First-principles data

crystal; space group; system; functional; remark; result; experiment
NaYO2 (sodium yttrium oxide); P6_3/mmc; ε_[11-20] = +1%, uniaxial; PBEsol; -; volume 13.9 Å³ per atom; unstrained NaYO2 (C2/c): volume = 13.62 Å³/atom (diffraction)
MgBeGe2P4; I-4; +1% biaxial strain in the (110) plane; PBEsol; -; calculated band gap 0.97 eV; -
Hf2Si (dihafnium silicide); I4/mcm; -; AM05; -; density of states within about 0.2 eV of the Fermi level 0.407 states/eV per atom; -
PtAgZn6; P-6m2; -; r²SCAN; -; formation energy -0.20 eV per atom; -
HgSbP; R3m; -; PBEsol; without LO-TO splitting; highest zone-center phonon 293 cm⁻¹; -
Rb2HgTe; Fm-3m; -; r²SCAN; -; formation energy -0.91 eV per atom; -
Cs2SbOF5; I4mm; on the lattice of Cs2BiOF5; evGW0@r²SCAN; -; calculated band gap 7.25 eV; -
Sr2Au2InAg; P1; -; HSE06; -; "density of states within about 0.4 eV of the Fermi level 0.448 states/eV per atom; energy of mixing from SrAuAg and SrAuIn in the C2/m structure 15.26 meV/atom"; -
GaAl3As2PSb; Pm; +1% biaxial strain in the (001) plane; PET-OMAD-S (machine-learned potential); -; "energy relative to the unstrained cell 2.002 meV/atom; mean in-plane stress, positive in tension 1.336 GPa"; -
SrSi2; P63/mmc; -; HSE06; -; density of states within about 0.2 eV of the Fermi level 0.238 states/eV per atom; -
Y5LaN6; C2/m; -; PET-MAD-S 1.6 (machine-learned potential); -; lowest optical phonon at the zone centre (negative if imaginary) 112.9 cm⁻¹; -
MgIn2Se4; Fd-3m; -; PBEsol; -; calculated smallest direct gap 0.846 eV; -
Ta4Mo; R-3m; -; r²SCAN; -; "lattice constant a 4.620 Å; lattice constant c 14.19 Å; density 15.57 g/cm³; mean distance to the nearest neighbour 2.776 Å; shortest distance from Ta to its first shell of neighbours 2.750 Å; longest distance from Ta to its first shell of neighbours 3.245 Å"; -
HfCu; P4/nmm; fixed HfPd cell; LDA; -; "density of states within about 0.2 eV of the Fermi level 0.577 states/eV per atom; mean Fermi velocity 4.400 10⁵ m/s"; -
ReRh3; P6_3/mmc; -; PBEsol; -; phonon-limited resistivity at 300 K 29.4 μΩ cm; -
Ruddlesden-Popper barium orthostannate; -; under uniaxial strain of +2% in the [110] direction, other dimensions fixed; MACE-MPA-0 (machine-learned potential); -; "energy relative to the unstrained cell 3.257 meV/atom; uniaxial stress, positive in tension 2.973 GPa"; -
GaAl2PAs2; I-4m2; -; PBEsol; doubtful: two programs disagree under PBEsol; lowest optical phonon at the zone centre (negative if imaginary) 79.77 cm⁻¹; -
BaSr5Si2O10; Fmm2; -; r²SCAN; -; static dielectric constant 23.5; -
BaAu2SiS3Se; P1; -; TASK; -; calculated smallest direct gap 2.621 eV; -
27R-silicon carbide; -; ε_[1-100] = +1.5%, uniaxial; vdW-DF-C09; -; calculated smallest direct gap 3.100 eV; unstrained SiC (cubic, F-43m): smallest direct gap = 6.0 eV (300 K)
YHBrI; P6_3mc; P = 2 GPa; rVV10; -; volume 23.2 Å³ per atom; -
IrNiSn4; R-3m; -; BEEF-vdW; -; formation energy -0.19 eV per atom; -
Ga4In2PSb5; P3m1; (11-20)-plane biaxial strain: -1.2%; HSE06; -; calculated band gap 0.23 eV; -
NaAgIn2S4; I-4; -; PBEsol; -; electron effective mass 0.16 electron masses; -